DFT results

* Cd₆Se₅Te (R3): bond-order (force field) softest optical mode frequency at q = 0 (negative if unstable) 39.52 1/cm
* CdI2-type PtSe₂, at the lattice parameters of PtS₂: rev-vdW-DF2 softest optical mode frequency at q = 0 (negative if unstable) 166.1 1/cm
* cadmium zinc hafnium oxide CdZnHf₂O₆ (R3): MACE-MPA-0 (machine-learned potential) softest optical mode frequency at q = 0 (negative if unstable) 98.65 1/cm
* Ni-Ag compound Ni₃Ag (Cmmm): MACE-MPA-0 (machine-learned potential) softest optical mode frequency at q = 0 (negative if unstable) 64.80 1/cm
* R8 Si, +1% strain applied along the [0001] axis: PBE softest optical mode frequency at q = 0 (negative if unstable) 130.1 1/cm
* NiPS₃, nanosheet, under an in-plane biaxial strain of +4.5%: optB88-vdW (remark: doubtful) softest optical mode frequency at q = 0 (negative if unstable) 88.82 1/cm
* Pb4ZnSnTe6 (P-3m1): PBE softest optical mode frequency at q = 0 (negative if unstable) -27.60 1/cm
* La-Hg-Al compound LaHgAl₃ (I4mm): r2SCAN softest optical mode frequency at q = 0 (negative if unstable) 50.81 1/cm
* Pb₂SSe (R-3m), -0.5% strain applied along the [1-100] axis: PBE softest optical mode frequency at q = 0 (negative if unstable) 34.05 1/cm
* akimotoite (MgO₃Si) (R-3): PW91 softest optical mode frequency at q = 0 (negative if unstable) 267.2 1/cm
* CdMgSSe (P3m1), ε_biax = +2.4% in the (10-10) plane, all other strains zero: PBE softest optical mode frequency at q = 0 (negative if unstable) 61.39 1/cm
* In2AsSb (P-4m2), at 1.5 GPa: SevenNet-l3i5 (machine-learned potential) softest optical mode frequency at q = 0 (negative if unstable) 33.57 1/cm
* O₄SiTi (F-43m): PBE softest optical mode frequency at q = 0 (negative if unstable) 21.94 1/cm, relative permittivity ε_r (electronic contribution, averaged over directions) 2.600, n_∞ (orientational average) 1.612, birefringence Δn (n_e − n_o) 0.000
* Y-Hf-Zr compound YHf₂Zr (Pmm2), +1.2% strain applied along the [001] axis: r2SCAN softest optical mode frequency at q = 0 (negative if unstable) 72.60 1/cm
* cadmium mercury iodide CdHgI₄ (P-4m2): PET-MAD-S 1.6+D3(BJ) (machine-learned potential) softest optical mode frequency at q = 0 (negative if unstable) 14.84 1/cm
* half-Heusler AsNiV (F-43m): PBEsol softest optical mode frequency at q = 0 (negative if unstable) 213.6 1/cm
* B₂NP (R3m), (0001) biaxial strain, ε = -1%: GFN1-xTB (tight binding) softest optical mode frequency at q = 0 (negative if unstable) 281.0 1/cm
* In-Bi compound In₃Bi (Fm-3m): PET-OMat-S (machine-learned potential) softest optical mode frequency at q = 0 (negative if unstable) 53.99 1/cm
* fluorite-type MgF2 (Fm-3m): LDA softest optical mode frequency at q = 0 (negative if unstable) 284.3 1/cm, relative permittivity ε_r (electronic contribution, averaged over directions) 2.124; vs expt.: MgF2 (rutile, P42/mnm): electronic permittivity 1.9
* S₃Te₅W₄ (P3m1): rVV10 softest optical mode frequency at q = 0 (negative if unstable) 14.75 1/cm
* W-Ir-Ni compound W₂IrNi (Pmm2): MACE-MPA-0 (machine-learned potential) softest optical mode frequency at q = 0 (negative if unstable) 69.38 1/cm
* lithium lanthanum tin oxide LiLaSn₂O₆ (Pmm2): MACE-MPA-0 (machine-learned potential) softest optical mode frequency at q = 0 (negative if unstable) -29.98 1/cm
* magnesium cadmium zinc oxide MgCdZn₂O₄ (P3m1): SevenNet-l3i5 (machine-learned potential) softest optical mode frequency at q = 0 (negative if unstable) 50.11 1/cm
* GaScO3 (R3m): MACE-MPA-0 (machine-learned potential) softest optical mode frequency at q = 0 (negative if unstable) 60.67 1/cm
* ZrO2 (P42/nmc): PBEsol softest optical mode frequency at q = 0 (negative if unstable) 117.5 1/cm, relative permittivity ε_r (electronic contribution, averaged over directions) 5.594; vs expt.: electronic permittivity 4.9 (tetragonal, orientation average)
* LiCaBi (F-43m): r2SCAN softest optical mode frequency at q = 0 (negative if unstable) 167.4 1/cm
* HfSb₂SrTe₂ (P4mm), ε_biax = -2.25% in the (100) plane, all other strains zero: PET-OMAD-S+D3(BJ) (machine-learned potential) softest optical mode frequency at q = 0 (negative if unstable) 64.02 1/cm
* lithium oxide Li₂O (Fm-3m): PBEsol softest optical mode frequency at q = 0 (negative if unstable) 446.2 1/cm, relative permittivity ε_r (electronic contribution, averaged over directions) 2.931, n_∞ (orientational average) 1.712, birefringence Δn (n_e − n_o) 0.000; vs expt.: electronic permittivity 2.68 (infrared reflectivity), refractive index 1.644 (at 589.3 nm, 293 K)
* cadmium mercury telluride CdHgTe₂ (P-4m2): CHGNet 0.3.0 (machine-learned potential) softest optical mode frequency at q = 0 (negative if unstable) 15.67 1/cm
* InAl2Sb3 (P3m1), +0.5% uniaxial strain along [0001]: SevenNet-l3i5 (machine-learned potential) softest optical mode frequency at q = 0 (negative if unstable) 32.12 1/cm
* hcp Ru, ε_biax = +2% in the (0001) plane, all other strains zero: LDA softest optical mode frequency at q = 0 (negative if unstable) 202.9 1/cm
* Sb₂SeTe₂, nanosheet, under an in-plane biaxial strain of +1%: PBE softest optical mode frequency at q = 0 (negative if unstable) 41.89 1/cm